Computed values

- monoclinic Mn2HgSeTe2 [#8]: HSE06 (remark: not the ground state) ⟨d_NN⟩ (Mn site, 4-fold coordination) 2.703 Å
- B3 BeTe, (110)-plane biaxial strain: +2.4%: r2SCAN computed direct band gap 3.666 eV [lab value: unstrained BeTe (F-43m): smallest direct gap = 4.1 eV (298 K)]
- SrPdGa [P-6m2]: BLYP formation energy -0.8 eV per atom
- orthorhombic In2Al3P4As [#44]: HSEsol computed band gap 2.1 eV
- Ag2Ga2GeO6 [C2/m]: HISS computed band gap 3.3 eV
- rhombohedral Cu3Se2 [#155]: HSE03 DOS near E_F (about ±0.2 eV) 0.702 states/eV per atom
- β-NaN3: LDA formation energy -0.3 eV per atom [lab value: formation enthalpy = 21.25 kJ/mol (298 K)]
- orthorhombic Ti3Co [#71]: HSE06 lowest Γ-point phonon frequency excluding acoustic modes (imaginary reported as negative) 157.8 cm^-1
- monoclinic BaSrCdB2O6 [#8]: HSE06 formation energy -2.5 eV per atom
- Ga2AlNSb2 [Imm2]: r2SCAN V/N 21 Å^3/atom
- Zr3Sn [Pm-3m]: LDA DOS near E_F (about ±0.4 eV) 1.206 states/eV per atom, highest phonon frequency at q = 0 for the cell used in the calculation 211.7 cm^-1
- tetragonal ordered AlP0.75As0.25 [#121], +1.2% strain applied along the [001] axis: GFN1-xTB (tight binding) strain energy E_s 0.617 meV atom⁻¹, stress along the uniaxial loading direction (positive for tension) 0.776 GPa
- rhombohedral ScGaZnO4 [#160], at the lattice parameters of InGaZnO4: r2SCAN static relative permittivity 16
- CsRb3TlBr5 [P1]: PBEsol (remark: doubtful) directionally averaged hole effective mass (harmonic mean) 1.287 m₀
- rhombohedral ZnSiO3 [#161]: PBEsol V/N 8 Å^3/atom [lab value: ZnSiO3 (C2/c): volume = 11.05 Å³/atom (diffraction)]
- cubic CaLaPdCu [#216]: HSE06 (remark: without LO-TO splitting) highest phonon wavenumber at q = 0 (without LO–TO splitting) 179 cm^-1